With PET-OMAD-S (machine-learned potential), we obtain for Au3Mg4PtSb4 in P-43m an incompressibility of 80 GPa.
Calculations on P2SeTeTi2 in Imm2 with r2SCAN meta-GGA yield an E_form of -0.90 eV per atom.
With HSE06 hybrid DFT, we obtain for Nb2Si6W in C222 (on the lattice of V2WSi6) an average DOS within approximately ±0.2 eV of the Fermi level of 0.210 states/eV per atom.
With r2SCAN meta-GGA, we obtain for CuPdTi in I4mm a resistivity–mean free path product in the basal plane of 13.25 10⁻¹⁶ Ω m² and a ρ0λ along c of 19.37 10⁻¹⁶ Ω m².
With r2SCAN meta-GGA, we obtain for Pb2SSe3Zn2 in R3m (remark: without LO-TO splitting) an ω_max(Γ) of 245 cm^-1.
Calculations on Tl2Ga2SSe3 in R3m with HSE06+D3(BJ) yield a theoretical energy gap of 0.71 eV.
Calculations on Cs4SiSnZn2 in Amm2 with OFR2 yield an E_form of -0.15 eV per atom.
With MACE-MPA-0 (machine-learned potential), we obtain for Mg2HfGe3O10 in Cm a transverse wave speed cT in a polycrystalline solid of 3.549 km s⁻¹ and a θD from elastic constants of 519.9 K.
Calculations on A15 V3Sn in Pm-3n (-0.5% biaxial strain in the (001) plane) with MS1 yield a volume per atom of 15.0 Å3/atom. When unstrained V3Sn (Pm-3n) is measured, the volume is 15.35 Å³/atom (diffraction).
Calculations on Al3Fe6Si2V in Cmmm (+1.6% uniaxial strain along [001], other dimensions held) with r2SCAN meta-GGA yield a theoretical energy gap of 0.00 eV.
Calculations on Hf2CoCuGe2 in P3m1 with DFT (PBEsol) yield a single-crystal elastic constant C33 of 233.9 GPa, a single-crystal elastic constant C44 of 104.3 GPa, a Hill-averaged Poisson ratio of 0.260, a longitudinal wave speed cL in a polycrystal of 4.984 km s⁻¹, a transverse wave speed cT in a polycrystalline solid of 2.839 km s⁻¹ and a θD from elastic constants of 377.8 K.
With r2SCAN meta-GGA, we obtain for Ru3V2Zn in P4/mmm a volume per atom of 13.4 Å3/atom.
With DFT (PBEsol), we obtain for FeTi4 in I4/m a single-crystal elastic constant C33 of 239.6 GPa, a single-crystal elastic constant C44 of 48.35 GPa, a Hill-averaged Poisson ratio of 0.329, a longitudinal wave speed cL in a polycrystal of 6.160 km s⁻¹, a transverse wave speed cT in a polycrystalline solid of 3.111 km s⁻¹ and a θD from elastic constants of 422.6 K.
Calculations on F6Li2Te in P-31m with HSE06 hybrid DFT yield an a of 5.060 Å, a lattice parameter c of 4.726 Å, a mass per unit volume of 4.048 g/cc and a mean nearest-neighbor separation of 2.040 Å.
With PET-OMAD-S (machine-learned potential), we obtain for In5Ga2N7 in R3m a volume per atom of 14.3 Å3/atom.
Calculations on As4BGaIn2 in Pmm2 with GW (G0W0@r²SCAN) yield a theoretical energy gap of 0.51 eV.
With rSCAN, we obtain for Al2Au5Zn in Cmmm (remark: doubtful: it includes the strain energy of another functional's geometry) an E_form of -0.24 eV per atom.
With DFT (PBEsol), we obtain for BaCaNi2Sb4V2 in C222 a volume per atom of 22.6 Å3/atom.
With HSE06 hybrid DFT, we obtain for IrLaP2Ru in I-4m2 an average DOS within approximately ±0.2 eV of the Fermi level of 0.259 states/eV per atom, a modulus of rigidity (Hill average) of 61.71 GPa, a Young's modulus E in the Hill approximation of 161.3 GPa, a single-crystal elastic constant C11 of 322.0 GPa, a single-crystal elastic constant C12 of 120.3 GPa and a single-crystal elastic constant C13 of 78.74 GPa.
With HSE06 hybrid DFT, we obtain for Co4Ni in Immm (remark: doubtful: the cell isn't fully relaxed) a theoretical energy gap of 0.00 eV.
Calculations on InSnSb in F-43m with MS-B86bl yield a theoretical energy gap of 0.00 eV.
With r2SCAN meta-GGA, we obtain for C2N2TaZr3 in R-3m (+1.5% biaxial strain in the (0001) plane) an out-of-plane strain normal to (0001) of -1.007 %.
Calculations on NO3Tl in R3m with optB86b-vdW (remark: doubtful: it relaxed to a cell whose proportions differ from the given one's by over 8%) yield a volume per atom of 16.1 Å3/atom. Measurements on NO3Tl (Pnma) find a volume of 15.61 Å³/atom (300 K, diffraction).
With HISS+SOC, we obtain for Cd4S4SeZn in R3m (+3.6% biaxial strain in the (0001) plane, other dimensions held) a theoretical energy gap of 2.23 eV.